cubic LaAlO3 [Pm-3m], +3% uniaxial strain along [110] by PBE+D3(BJ) => V/N 11 Å³ per atom [observed: unstrained LaAlO3 (Pm-3m): volume = 11.11 Å³/atom (diffraction)]
orthorhombic hafnium niobium silicide (HfNbSi$_4$) [F222] by r²SCAN => DOS near E$_F$ (about ±0.2 eV) 0.211 states/eV per atom
Mg3CdS4 [P-43m] by LDA => calculated bandgap 2.5 eV
tetragonal Sr$_3$Ru$_2$O$_5$Br$_2$ [I4/mmm] by MACE-MPA-0 (machine-learned potential) => lowest zone-centre optic mode frequency (negative when imaginary) -168.6 cm^-1